Computed values

r2SCAN+rVV10 run on potassium plutonium bromide (KPuBr4) (space group C2/m) finished: cell volume per atom = 35.9 A^3/atom
r2SCAN meta-GGA run on hollandite BaRu6O12 (space group P4/n) finished: cell volume per atom = 12.2 A^3/atom
r2SCAN+rVV10 run on MoS1.487O0.513 (space group R3m), random alloy finished: cell volume per atom = 16.9 A^3/atom
r2SCAN+rVV10 run on Zr3NbS8 (space group R-3m) finished: cell volume per atom = 22.4 A^3/atom
r2SCAN meta-GGA run on BP0.492As0.508 (space group F-43m), random alloy finished: cell volume per atom = 12.7 A^3/atom
r2SCAN meta-GGA run on Ca2Ga0.5Al1.5O5 (space group Ima2), random alloy finished: cell volume per atom = 11.5 A^3/atom
r2SCAN meta-GGA run on Mg5(BO3)3F (space group Pnma) finished: cell volume per atom = 9.4 A^3/atom
r2SCAN meta-GGA run on zinc tungsten nitride (Zn3WN4) (space group Pmn21) finished: cell volume per atom = 12.2 A^3/atom
r2SCAN meta-GGA run on WFeB (space group I4/mcm), random alloy (remark: The cell didn't keep the structure that is given, since the atoms of one kind of site moved 0.18 Å together, so its values are those of a distorted form) finished: cell volume per atom = 10.9 A^3/atom
r2SCAN meta-GGA run on (SixGe1−x)2ON2 (x = 0.25) (space group Cmc21), random mixed crystal finished: cell volume per atom = 13.3 A^3/atom
r2SCAN+rVV10 run on CdZn2Te3 (space group Cc) finished: cell volume per atom = 30.1 A^3/atom
r2SCAN meta-GGA run on CaxMg1−xO (x = 0.108) (space group Fm-3m), random mixed crystal finished: cell volume per atom = 9.8 A^3/atom
r2SCAN+rVV10 run on ZnSnxSi1−xAs2 (x = 0.75) (space group I-42d), random mixed crystal finished: cell volume per atom = 24.0 A^3/atom
r2SCAN meta-GGA run on ZnGexSi1−xAs2 (x = 0.107) (space group I-42d), random mixed crystal finished: cell volume per atom = 21.6 A^3/atom
r2SCAN meta-GGA run on yttrium aluminum oxide (Y3AlO6) (space group Cmc21) finished: cell volume per atom = 13.0 A^3/atom
r2SCAN meta-GGA run on SrZnF4 (space group I41/a) finished: cell volume per atom = 14.4 A^3/atom [observed: volume = 14.42 Å³/atom (diffraction)]
r2SCAN+rVV10 run on Ca3GeI8 (space group R-3m) finished: cell volume per atom = 39.3 A^3/atom
r2SCAN+rVV10 run on PTO (space group C2/m) finished: cell volume per atom = 13.7 A^3/atom [observed: PbTiO3 (P4mm): volume = 12.68 Å³/atom (298 K, diffraction)]
r2SCAN+rVV10 run on ordered Mg0.25Cd0.75Te (space group I-42m) finished: cell volume per atom = 34.3 A^3/atom
r2SCAN meta-GGA run on calcium copper germanide (Ca2CuGe2) (space group C2/m) finished: cell volume per atom = 21.2 A^3/atom
r2SCAN meta-GGA run on GeV2O6 (space group P-1) finished: cell volume per atom = 10.3 A^3/atom
r2SCAN+U run on Ba2CoB6O12 (space group R-3) finished: cell volume per atom = 11.5 A^3/atom [observed: volume = 11.51 Å³/atom (diffraction)]
r2SCAN+rVV10 run on SnIrS4 (space group C2/m) finished: cell volume per atom = 20.4 A^3/atom
r2SCAN meta-GGA run on Ti2S (space group Pnnm) finished: cell volume per atom = 14.6 A^3/atom [observed: volume = 14.72 Å³/atom (diffraction)]